DFT results

| Crystal | Symmetry | Theory | Volume [Å³ per atom] | expt. |
|---|---|---|---|---|
| PbHfO4 | P21212 | r²SCAN | 13 | - |
| Bi2Re3O12 | I4/mmm | r²SCAN | 13 | - |
| Ta5CoSi2 | I4/mcm | r²SCAN | 16 | - |
| BeGa2SnP4 | I-4 | r²SCAN | 20 | - |
| Ca4Pd3Pt | P4/mmm | r²SCAN | 21 | - |
| ZnIn2SnP4 | I-42m | r²SCAN | 24 | - |
| anatase TiO2 | I41/amd | r²SCAN | 11 | volume 11.37 Å³/atom (298 K, diffraction) |
| NbMo2BC | Cmcm | r²SCAN | 12 | - |
| Hf3Ta5C4 | Pmc21 | r²SCAN | 15 | - |
| Hf6ZnAl2 | I4/mmm | r²SCAN | 20 | - |
| Ta3CoB5 | P-62c | r²SCAN | 10 | - |
| HfOS | P213 | r²SCAN+rVV10 | 15 | - |
| Tl2Cu2ZrTiTe6 | C2/m | PBEsol | 26 | - |
| RaLaFe2O5 | Pmma | r²SCAN | 14 | - |
| Y2Pa3C7 | I4/mmm | r²SCAN | 15 | - |
| Ti4C3N | R-3m | r²SCAN | 10 | - |